Computed values

A (11-20) film of ScInS2 (about 7 Å thick (on the ordered crystal's own axes), with Te for the outermost S) was studied in hybrid DFT (HSE06), where its electron affinity equals 3.6 eV.
A neutral vacant silicon site (Vac_Si) (site 3 of 4) in CaY3Si8 (space group No. 115) (24-atom cell, from the pure elements) was studied in DFT (r2SCAN), where its formation energy equals -0.5 eV.
Substitutional bismuth on the lead site (Bi_Pb) (site 3 of 4) in Pb4SnSe2Te3 (space group No. 42) (1 in 12) was studied in hybrid DFT (HSE06) (remark: doubtful), where its substitution energy equals 1.0 eV.
The (110) surface of Nb2CN (space group Cmc21) (12.4 Å film) was studied in DFT (r2SCAN), where its surface energy equals 2.6 J/m2.
Substitutional tin on the bismuth site (Sn_Bi) in SrCuBi (space group No. 187) (1 in 8) was studied in optB88-vdW (remark: doubtful: it includes the strain energy of another functional's geometry), where its substitution energy equals 0.2 eV.
Within GFN1-xTB (tight binding), substitutional palladium on the silicon site (Pd_Si) (site 7 of 7) in 21R-silicon carbide (4.76% Pd) is found to have a theoretical widest gap near the Fermi level of 1.282 eV and a theoretical gap between filled and empty levels of 0.000 eV. Experiment gives undoped SiC (21R, R3m) a band gap of 2.85 eV (77 K, indirect, exciton energy gap, optical absorption).
Within BEEF-vdW, YZnGa5 (space group No. 123) is found to have a density of states within about 0.4 eV of the Fermi level of 0.350 states/eV per atom.
a LuFeO3 orthoferrite(100) slab (11.0 Å film) was studied in DFT-PBEsol (remark: doubtful: the reference from which the result counts may be unsound), where its surface energy equals 1.1 J/m2.
Within hybrid DFT (HSE06), an In2Ga2AlSb5(100) slab (space group No. 119) (8.9 Å film) is found to have a mean distance to the nearest neighbour of 2.694 Å, a distance between the film's outermost nuclei of 7.505 Å and a shortest distance between two atoms of 2.633 Å.
A neutral vacant indium site (Vac_In) in ScPd5In2 (space group No. 139) (32-atom cell) was studied in DFT (r2SCAN), where its density of states within about 0.4 eV of the Fermi level equals 0.368 states/eV per atom.
RuIr2Co9 (space group No. 187) was studied in DFT-PBEsol, where its density of states within about 0.4 eV of the Fermi level equals 1.154 states/eV per atom, its spin polarisation near the Fermi level equals -14.77 %, its shear modulus (Hill average) equals 131.1 GPa, its Young's modulus (Hill average) equals 335.6 GPa, its elastic constant C11 equals 467.1 GPa and its elastic constant C12 equals 192.8 GPa.
Substitutional yttrium on the silver site (Y_Ag) in chalcopyrite silver aluminum sulfide (1 in 10) was studied in HSEsol (remark: doubtful: the moment doesn't fit the electron count, so bands are partly filled on this k-mesh), where its theoretical widest gap near the Fermi level equals 2.809 eV, its theoretical gap between filled and empty levels equals 0.000 eV, its net spin moment of the cell equals 1.5 μB and its largest spin moment on one atom equals 0.442 μB. Experimentally, undoped AgAlS2 (chalcopyrite, I-42d) has a band gap of 3.13 eV.
MnFeB2 (space group No. 26) was studied in OFR2 (remark: doubtful: it includes the strain energy of another functional's geometry), where its energy of mixing from MnB and FeB in the Pnma structure equals -9.790 meV/atom.
a LaRhAsF(101) slab (space group No. 129) (10.9 Å film) was studied in DFT-PBEsol, where its surface energy equals 1.0 J/m2.
A sheet of HfSnS4 (space group No. 11) (1 layer) was studied in HSE06+D3, where its mean distance to the nearest neighbour equals 2.527 Å, its height between the outermost atoms equals 3.035 Å, its lattice constant a equals 3.628 Å and its lattice constant b equals 12.64 Å.
a Zr2PdAl3(10-10) slab (space group No. 194) (9.2 Å film) was studied in EAM (force field), where its surface energy equals 1.2 J/m2.
The (010) surface of SnHgS2 (space group P-1) (10.4 Å film) was studied in DFT (r2SCAN), where its theoretical band gap equals 0.0 eV.
Within DFT (r2SCAN), a Ti2Rh(110) slab (space group No. 139) (6.4 Å film) is found to have a density of states within about 0.2 eV of the Fermi level of 1.215 states/eV per atom.
Substitutional lead on the indium site (Pb_In) in RaIn2P2 (space group No. 194) (1 in 12) was studied in CAM-B3LYP (remark: doubtful), where its net spin moment of the cell equals 0.500 μB and its largest spin moment on one atom equals 0.108 μB.
Within GAM, a Sc2InN3(010) slab (space group No. 15) (9.6 Å film) is found to have an electron affinity of 3.6 eV.
an InBiTe2(11-20) slab (space group No. 160) (11.0 Å film) was studied in HISS, where its ionization energy equals 4.7 eV.
Within DFT-PBEsol, tetragonal CsAuBr3 perovskite is found to have a theoretical band gap of 0.2 eV. In experiments on it, the band gap is 1.6 eV (optical measurement).
a CsCoF3(11-20) slab (space group No. 194) (6.2 Å film) was studied in DFT-PBEsol, where its work function equals 3.8 eV.
Within Stillinger-Weber (force field), HgZnSeTe (space group No. 156) is found to have a volume of 28 Å³/atom.
Within DFT (r2SCAN), Nb6CuPb (space group No. 200) is found to have a density of states within about 0.4 eV of the Fermi level of 1.202 states/eV per atom and an energy of mixing from Nb3Cu and Nb3Pb in the Pm-3n structure of 64.07 meV/atom.
Ni2Cu (space group No. 141) was studied in DFT (r2SCAN), where its volume equals 11 Å³/atom.
a TiV3C2P2(11-20) slab (space group No. 156) (4.6 Å film) was studied in hybrid DFT (HSE06), where its work function equals 4.5 eV.
Within DFT (r2SCAN), the (100) surface of Ti4N5 (space group I4/m) (13.2 Å film) is found to have a surface energy of 1.5 J/m2.
A neutral vacant copper site (Vac_Cu) in RuCo2Cu (space group No. 123) (32-atom cell) was studied in DFT (r2SCAN), where its mean outward shift of the defect site's first shell of neighbours equals -0.032 Å and its largest shift of a host atom equals 0.064 Å.
Substitutional scandium on the tellurium site (Sc_Te) in h-gallium telluride (1 in 16) was studied in r2SCAN+D3(BJ), where its substitution energy equals 1.9 eV.
Within HISS, a K2SrCd2O4(010) slab (space group No. 12) (3.7 Å film) is found to have a theoretical smallest direct gap of 3.178 eV.
Ni2AgSb4 (space group No. 12) was studied in DFT (r2SCAN), where its density of states within about 0.4 eV of the Fermi level equals 0.349 states/eV per atom.